When ordered W0.5Mo0.5O3 (space group P4cc) (-0.75% uniaxial strain along [001]) is calculated with SevenNet-0 (machine-learned potential), the E_strained − E_unstrained is 0.385 meV/atom and the uniaxial stress σ (positive in tension) is -1.181 GPa.

We ran GLLB-SC on NaCl-type NaBr (at 4.5 GPa) and found that its hole eff. mass (directional harmonic avg.) is 1.007 mₑ.

We ran LDA on HS (space group F-43m) and found that its ΔH_f is 0.5 eV per atom.

When Ti3Ni3Ga2B (space group Amm2) is calculated with r2SCAN (remark: doubtful: it includes the strain energy of another functional's geometry), the ΔH_f is -0.4 eV per atom.

We ran PBE on ordered CsPbBr1.5I1.5 (space group Pmm2) and found that its calculated density is 4.496 g/cc, its mean nearest-neighbour distance is 3.246 angstrom, its lattice parameter a is 6.211 angstrom, its lattice parameter b is 8.737 angstrom, its unit-cell edge length c is 8.852 angstrom and its average distance from the Br site to its 2 nearest neighbors is 3.046 angstrom.

We ran PBEsol on InGaAlSb3 (space group P3m1) (+0.75% uniaxial strain along [1-100]) and found that its mean transverse normal strain is -0.210 %.

When MnTi2HfO6 (space group R3) is calculated with PET-OMat-S (machine-learned potential) (remark: without LO-TO splitting), the ω_max(Γ) is 562 cm-1.

We ran r²SCAN+D3(BJ) on 4H-SnS2 (remark: doubtful: it includes the strain energy of another functional's geometry) and found that its ΔH_f is -0.6 eV per atom. Experimentally, SnS2 (P-3m1) has a formation enthalpy of -167 kJ/mol, or -0.577 eV/atom (298 K).

We ran LDA on MoSeTe (space group P21/m) (+1.6% biaxial strain in the (001) plane, other dimensions held) and found that its density of states N(E) averaged over approximately E_F ± 0.4 eV is 0.385 states/eV per atom.

When ErYZnCd (space group F-43m) is calculated with PBEsol, the density of states N(E) averaged over approximately E_F ± 0.2 eV is 1.807 states/eV per atom, the ⟨v_F⟩ is 1.594 10⁵ m/s, the spin polarisation near the Fermi level is -57.58 % and the max. atomic spin moment m_s is 2.443 μB.

We ran r²SCAN+rVV10 on ordered W0.25Mo0.75Te2 (space group Imm2) (at 3 GPa) (remark: doubtful) and found that its electron effective mass is 0.44 mₑ.

We ran r2SCAN on Ba2H3NO6 (space group P-62m) and found that its atomic volume is 13 Å³/atom. In the lab, Ba2H3NO6 (P-62m) shows a volume of 13.09 Å³/atom (150 K, diffraction).

We ran PBE on Ta6V3Co3C2 (space group Imm2) and found that its magnetic moment is 0.0 Bohr magnetons per atom.

When SmSbTe (space group P4/nmm) (+2% biaxial strain in the (110) plane) is calculated with PBE, the strain perpendicular to the (110) plane is -0.586 %.

When Rb4HCl3 (space group Imma) is calculated with MS2 (remark: doubtful: it includes the strain energy of another functional's geometry), the ΔH_f is -1.6 eV per atom.

We ran WC on ZrTaSi2 (space group Pmc21) and found that its density of states N(E) averaged over approximately E_F ± 0.2 eV is 0.422 states/eV per atom.

We ran PET-OMAD-S (machine-learned potential) on Pt10PbSnSi2 (space group Pmmm) and found that its compression modulus is 203 GPa.

When Zr4AlN3 (space group P63/mmc) is calculated with PET-MAD-S 1.6 (machine-learned potential) (remark: without LO-TO splitting), the ω_max(Γ) is 508 cm-1.

When Rb2AuMnCl6 (space group P-3m1) is calculated with PBEsol, the density of states N(E) averaged over approximately E_F ± 0.2 eV is 0.492 states/eV per atom, the spin polarisation near the Fermi level is 68.76 % and the max. atomic spin moment m_s is 3.965 μB.

When rock salt ScP is calculated with PBE (remark: without LO-TO splitting), the ω_max(Γ) is 302 cm-1.

When a 2D sheet of PtTe2 is calculated with HSE06, the ionization potential is 5.1 eV.

When Ge2N2O (space group Imm2) is calculated with PBE, the ΔH_f is -0.5 eV per atom.

We ran r2SCAN on Ba2Ni5Ge4 (space group C2/m) (+0.8% biaxial strain in the (010) plane) and found that its maximum first-shell Ba–neighbour separation r_max is 4.115 angstrom and its strain perpendicular to the (010) plane is -0.393 %.

We ran PBEsol on In2Ga4AlAs7 (space group Imm2) (on the lattice of In2Ga4AlP7) and found that its computed minimum vertical band gap is 0.888 eV.